First-principles data

[hybrid DFT (HSE06)] B2NP (space group R3m), +4.5% biaxial strain in the (10-10) plane: calculated minimum direct energy gap = 1.492 eV, E_strained − E_unstrained = 59.57 meV/atom, ⟨σ_∥⟩ (tension positive) = 22.65 GPa
[GW (G₀W₀@HSE06)] α-cristobalite silica (space group P4₁2₁2), (001) in-plane biaxial strain of +1%: calculated minimum direct energy gap = 9.102 eV [observed: unstrained SiO2 (P42/mnm): optical gap 8.75 eV (single crystal, 290 K, optical absorption threshold)]
[HSE12s] MgCdPbZnSe₄ (space group I-4), ε_[110] = +1%, uniaxial: calculated minimum direct energy gap = 2.807 eV
[hybrid DFT (HSE06)] Li5NBr2 (space group Immm): calculated minimum direct energy gap = 3.434 eV